First-principles data

At the r²SCAN level, NaGaSi (P4/nmm, No. 129) shows a magnetization M of 0.00 μB per atom. According to r2SCAN+U, LuTiO3 (Pnma) has a maximum atomic magnetic moment μ_max of 0.68 μB, a saturation magnetisation μ_0M_s of 0.21 T and an energy gain of the FM state over the most stable alternative spin configuration of 4 meV per magnetic atom. At the r²SCAN level, the (130) facet of LiCr4N5 (I4/m, No. 87) shows a workfunction of 4.18 eV. At the the study of doping limits (r2SCAN, against HSE06's band edges) level, ZnAl2GeP4 (I-4, No. 82) shows a p-type pinning level E_pin − E_VBM of 0.52 eV, an n-type dopability limit below the conduction-band minimum (CBM) of 0.43 eV and a lower of the n-type and p-type doping limits of 0.43 eV. At the r2SCAN+rVV10 level, FrCdAs (P4/nmm, No. 129) shows a shear modulus of elasticity of 16 GPa and an E-modulus of 40 GPa. According to r²SCAN, the (101) facet of CoSi4 (I4/mmm, No. 139) (ISPIN = 1) has a workfunction of 4.78 eV. According to r²SCAN, ZnAl2SiN4 (Pmn21, No. 31) has a ρ_calc of 4.08 g/cm3, an energy relative to competing phases of -6 meV per atom and an energy of cohesion of 5.36 eV/atom. According to r²SCAN, AgRu2S2Cl (I4/mmm, No. 139) has a ρ_calc of 5.77 g/cm3, an energy of cohesion of 4.28 eV/atom and a total density of states (TDOS) at E_F of 0.18 per eV per atom. At the HSE level, PbPoO3 (P21/c) shows a calculated direct gap E_g^dir of 3.26 eV. According to r2SCAN+rVV10, RbCaAl3Si5O16 (P-1, No. 2) has an average volume per atom of 13.8 Å^3/atom. In the lab, In0.5Al0.5P (alloy, F-43m) shows a smallest direct gap of 2.69 eV (film, 5 K). According to evGW0 from r2SCAN, ordered In0.5Al0.5P (I-42d, No. 122) has a smallest direct gap from eigenvalue self-consistent GW0 of 2.64 eV. According to r²SCAN, the (210) surface of Ti4Ni5Sb5 (I-4) (slab: large) has a N adsorption energy (r2SCAN) of -1.83 eV.